Simulation summary

monoclinic Ni6Ru2Si3Ge (space group Pm, no. 6), biaxially strained by -0.5% in the (100) plane; PET-MAD-S 1.6 (machine-learned potential); mean atomic volume 11.6 Å³/atom
Pt2PdSe6 (space group P-31m), P-31m order with 33% unlike pairs; r2SCAN+D3(BJ); mean atomic volume 20.5 Å³/atom
rhombohedral Nb-V-Fe compound Nb2V3Fe (space group R-3m, no. 166), biaxially strained by -1.6% in the (0001) plane; PBEsol; mean atomic volume 14.0 Å³/atom
trigonal barium calcium tin oxide Ba3CaSn2O9 (space group P-3m1, no. 164); vdW-DF2; mean atomic volume 16.5 Å³/atom
rhombohedral SbInF6 (space group R-3, no. 148); sX-LDA (remark: doubtful: it relaxed to a cell whose proportions differ from the given one's by over 8%); mean atomic volume 17.8 Å³/atom
monoclinic Ti-Co compound Ti5Co2 (space group C2/c, no. 15), -1% [010] uniaxial strain; PET-OMat-S (machine-learned potential); mean atomic volume 15.5 Å³/atom
cubic Ta-Ru-Fe-Al compound TaRuFeAl (space group F-43m, no. 216); HISS; mean atomic volume 13.5 Å³/atom
orthorhombic Mo3WS2Te6 (space group Imm2, no. 44), biaxially strained by +0.5% in the (010) plane; rev-vdW-DF2; mean atomic volume 23.9 Å³/atom
tetragonal AlTlPo2 (space group I4/mcm, no. 140); r2SCAN; mean atomic volume 34.0 Å³/atom
hexagonal calcium lanthanum hafnium oxide CaLa2HfO6 (space group P-6m2, no. 187); PBEsol; mean atomic volume 15.8 Å³/atom
trigonal Ti2TaSiC4 (space group P3m1, no. 156); PBEsol; mean atomic volume 12.5 Å³/atom
monoclinic C2N4O4Te3 (space group C2/c, no. 15), -1.2% [010] uniaxial strain; r2SCAN+D3(BJ); mean atomic volume 17.4 Å³/atom
C16H22O8 (space group P-1); HSE06+D3(BJ); mean atomic volume 9.2 Å³/atom [experiment: volume = 9.77 Å³/atom (293 K, diffraction)]
tetragonal U-W compound U2W (space group I4/mmm, no. 139); r2SCAN; mean atomic volume 18.9 Å³/atom
orthorhombic titanium nickel silicide TiNiSi3 (space group Cmmm, no. 65); r2SCAN; mean atomic volume 14.1 Å³/atom
monoclinic Ni-Sn compound NiSn (space group C2/m, no. 12); MACE-MPA-0 (machine-learned potential); mean atomic volume 16.9 Å³/atom [experiment: NiSn (P63/mmc): volume = 18.18 Å³/atom (diffraction)]
CoAl2SO8 (space group Cmmm); PET-OMat-S (machine-learned potential); mean atomic volume 8.7 Å³/atom
tetragonal titanium oxide Ti4O5 (space group I4/m, no. 87), biaxially strained by -1% in the (100) plane; MS-B86bl; mean atomic volume 10.2 Å³/atom
Y2Si2O7 (space group Fd-3m); BLYP; mean atomic volume 10.6 Å³/atom [experiment: Y2Si2O7 (C2/m): volume = 12.92 Å³/atom (280 K, diffraction)]
triclinic C15H26O3S (space group P1, no. 1); rVV10; mean atomic volume 8.1 Å³/atom [experiment: volume = 8.56 Å³/atom (293 K, diffraction)]
VTi5C6 (space group C2/m), -0.75% biaxial strain in the (100) plane; r2SCAN; mean atomic volume 9.8 Å³/atom
cubic sodium tantalum fluoride NaTaF6 (space group Fm-3m, no. 225); r2SCAN; mean atomic volume 18.0 Å³/atom
trigonal TaZrSe2Te2 (space group P-3m1, no. 164), under an applied pressure of 2 GPa; rVV10; mean atomic volume 25.6 Å³/atom
cubic Ta-Ru compound Ta15Ru (space group Pm-3m, no. 221); r2SCAN; mean atomic volume 17.8 Å³/atom
trigonal Nb3TiSSe7 (space group P3m1, no. 156); optB88-vdW; mean atomic volume 22.4 Å³/atom
cubic rubidium lead rhodium fluoride RbPbRhF6 (space group F-43m, no. 216), under an applied pressure of 6 GPa; HSE06; mean atomic volume 13.7 Å³/atom
rhombohedral tantalum tungsten selenide Ta3WSe6 (space group R3, no. 146); PET-OMAD-S (machine-learned potential); mean atomic volume 19.5 Å³/atom
tetragonal SnGeSe2 (space group P4/mmm, no. 123); PET-OMAD-S (machine-learned potential); mean atomic volume 23.9 Å³/atom
rhombohedral yttrium scandium indium nitride YSc2In2N5 (space group R3m, no. 160), +0.75% [0001] uniaxial strain; PET-OMAD-S (machine-learned potential); mean atomic volume 12.4 Å³/atom
rhombohedral dysprosium cesium selenide DyCsSe2 (space group R-3m, no. 166); PBEsol; mean atomic volume 31.3 Å³/atom
cubic Ir-Hg compound Ir7Hg (space group Fm-3m, no. 225); PET-OMAD-S (machine-learned potential); mean atomic volume 14.7 Å³/atom
orthorhombic molybdenum vanadium rhenium telluride Mo2VReTe8 (space group Imm2, no. 44), biaxially strained by -1% in the (010) plane; rev-vdW-DF2; mean atomic volume 24.7 Å³/atom